Computed values

Task: estimate the MACE-MPA-0 (machine-learned potential) result for monoclinic ordered Al0.5Ga1.5NP [#6].
Answer: G_VRH 44.37 GPa, Hill-averaged Young's modulus 113.5 GPa, highest phonon frequency at q = 0 for the cell used in the calculation 462.6 cm^-1, alloy formation enthalpy from the Pmn21 parent compounds Ga2NP and Al2NP -32.41 meV per atom, polycrystalline Poisson's ratio ν (Hill average) 0.279 and theoretical Vickers hardness (H_v, empirical model) 6.699 GPa

Q: What does r2SCAN give for defect chalcopyrite cadmium indium selenide?
A: The G_VRH is 15.56 GPa, the Hill-averaged Young's modulus is 39.78 GPa, the single-crystal elastic constant C11 is 40.68 GPa, the single-crystal elastic constant C12 is 22.84 GPa, the single-crystal elastic constant C13 is 24.84 GPa and the single-crystal elastic constant C33 is 43.78 GPa.

Q: What does PET-OMat-S+D3(BJ) (machine-learned potential) give for monoclinic ordered SnPtS3.5Se0.5 [#8]?
A: The G_VRH is 22.38 GPa, the Hill-averaged Young's modulus is 56.02 GPa and the polycrystalline Poisson's ratio ν (Hill average) is 0.252.

Q: What does MACE-MPA-0 (machine-learned potential) give for tetragonal Nb2TiCN2 [#107]?
A: The G_VRH is 141.5 GPa, the Hill-averaged Young's modulus is 364.7 GPa, the single-crystal elastic constant C11 is 504.0 GPa, the single-crystal elastic constant C12 is 277.6 GPa, the single-crystal elastic constant C13 is 149.0 GPa and the single-crystal elastic constant C33 is 461.4 GPa.

Task: estimate the WC result for rock-salt lead monoselenide [#225].
Answer: G_VRH 28.70 GPa, Hill-averaged Young's modulus 72.92 GPa, single-crystal elastic constant C11 135.1 GPa, single-crystal elastic constant C12 11.83 GPa, single-crystal elastic constant C44 16.23 GPa and polycrystalline Poisson's ratio ν (Hill average) 0.270
When it is measured, the shear modulus is 25.4 GPa, the Young's modulus is 64.3 GPa (polycrystal, resonant ultrasound spectroscopy), the C11 is 123.7 GPa (300 K), the C12 is 19.7 GPa (rock salt, 77.4 K), the C44 is 16.42 GPa (rock salt, 195.8 K) and the Poisson's ratio is 0.291 (isotropic average of measured elastic constants).

Task: estimate the PBE result for K2NaAlP2 [Ibam].
Answer: G_VRH 16.57 GPa, Hill-averaged Young's modulus 40.58 GPa, polycrystalline Poisson's ratio ν (Hill average) 0.224, polycrystalline longitudinal elastic wave velocity v_l 4.778 km/s, polycrystalline transverse sound velocity 2.849 km/s and Debye temperature from elastic wave velocities 317.9 K

Task: estimate the MACE-MPA-0 (machine-learned potential) result for rhombohedral ordered Ga0.8Al0.2P [#160].
Answer: G_VRH 41.53 GPa, Hill-averaged Young's modulus 106.8 GPa, single-crystal elastic constant C11 145.9 GPa, single-crystal elastic constant C12 56.60 GPa, single-crystal elastic constant C13 47.08 GPa and single-crystal elastic constant C33 152.6 GPa

Q: What does PBE give for orthorhombic SnTi3O8 [#21]?
A: The G_VRH is 48.22 GPa, the Hill-averaged Young's modulus is 132.2 GPa, the alloy formation enthalpy from the I41/amd parent compounds SnO2 and TiO2 is 19.82 meV per atom, the polycrystalline Poisson's ratio ν (Hill average) is 0.371, the polycrystalline longitudinal elastic wave velocity v_l is 7.348 km/s and the polycrystalline transverse sound velocity is 3.323 km/s.

Q: What does PBE give for HfZrSi2S2 [Imma] (remark: doubtful)?
A: The G_VRH is 83.65 GPa, the Hill-averaged Young's modulus is 206.2 GPa, the polycrystalline Poisson's ratio ν (Hill average) is 0.233, the polycrystalline longitudinal elastic wave velocity v_l is 6.141 km/s, the polycrystalline transverse sound velocity is 3.626 km/s and the Debye temperature from elastic wave velocities is 465.5 K.

Q: What does PET-MAD-S 1.6 (machine-learned potential) give for rhombohedral ordered Hf0.2Zr0.6Ti0.2N [#160]?
A: The G_VRH is 136.8 GPa, the Hill-averaged Young's modulus is 338.8 GPa, the single-crystal elastic constant C11 is 383.1 GPa, the single-crystal elastic constant C12 is 111.8 GPa, the single-crystal elastic constant C13 is 147.7 GPa and the single-crystal elastic constant C33 is 360.9 GPa.

Q: What does MACE-MPA-0 (machine-learned potential) give for orthorhombic PtIrGeSi [#26]?
A: The G_VRH is 72.41 GPa and the Hill-averaged Young's modulus is 193.3 GPa.

Q: What does PET-OMat-S (machine-learned potential) give for monoclinic CoZn2Cd2MgO6 [#8]?
A: The G_VRH is 30.50 GPa, the Hill-averaged Young's modulus is 83.78 GPa, the highest phonon frequency at q = 0 for the cell used in the calculation is 542.5 cm^-1 and the alloy formation enthalpy from the Cm parent compounds MgCd2Zn3O6 and MgCd2Co3O6 is -0.448 meV per atom.